With r2SCAN, we obtain for a neutral missing Cd atom in monoclinic MgCdSeTe in Cc, No. 9 (32-atom simulation cell) a calculated widest DOS gap near the Fermi level E_F of 1.428 eV and a calculated HOMO-LUMO energy gap ΔE_HL of 1.428 eV.

With HSE06, we obtain for monoclinic RaBiO2I in C2/c, No. 15 a calculated widest DOS gap near the Fermi level E_F of 3.896 eV and a calculated HOMO-LUMO energy gap ΔE_HL of 3.896 eV.

Calculations on Ga-site Sn (site 2 of 3) in orthorhombic Ga2AlSb3 in Pmm2, No. 25 (1 in every 8 substituted) with LDA yield a calculated widest DOS gap near the Fermi level E_F of 0.311 eV and a calculated HOMO-LUMO energy gap ΔE_HL of 0.000 eV.

Calculations on Ag-site Mn in orthorhombic AgGaPtO4 in Imma, No. 74 (1 in every 4 substituted) with SOGGA11 (remark: doubtful: the moment doesn't fit the electron count, so bands are partly filled on this k-mesh) yield a calculated widest DOS gap near the Fermi level E_F of 0.629 eV and a calculated HOMO-LUMO energy gap ΔE_HL of 0.000 eV.

Calculations on Ga substituting for Mg in MgCd3SSe3 in Cm (1 in 4) with HSE06 yield a calculated widest DOS gap near the Fermi level E_F of 1.506 eV and a calculated HOMO-LUMO energy gap ΔE_HL of 0.000 eV.

Calculations on a neutral missing F atom (site 2 of 3) in monoclinic Rb2KYF6 (40-atom simulation cell) with HISS yield a calculated widest DOS gap near the Fermi level E_F of 7.428 eV, a calculated HOMO-LUMO energy gap ΔE_HL of 1.401 eV, a total spin moment per cell of 1 Bohr magnetons and a largest local spin magnetic moment μ_spin of 0.045 Bohr magnetons.

Calculations on a neutral S vacancy (next to 1 Cd and 3 Zn) in Cd2Zn4S3Te3 in P3m1 (48-atom cell) with HSE06 yield a calculated widest DOS gap near the Fermi level E_F of 0.453 eV and a calculated HOMO-LUMO energy gap ΔE_HL of 0.453 eV.

Experimentally, MoSSe (Janus 1H monolayer, P3m1) has an optical gap of 1.75 eV (monolayer, 77 K, photoluminescence). With HSE06+D3(BJ), we obtain for Br substituting for Se in MoSSe in Pnnm (1 in 8) a calculated widest DOS gap near the Fermi level E_F of 0.425 eV, a calculated HOMO-LUMO energy gap ΔE_HL of 0.000 eV, a total spin moment per cell of 1 Bohr magnetons and a largest local spin magnetic moment μ_spin of 0.410 Bohr magnetons.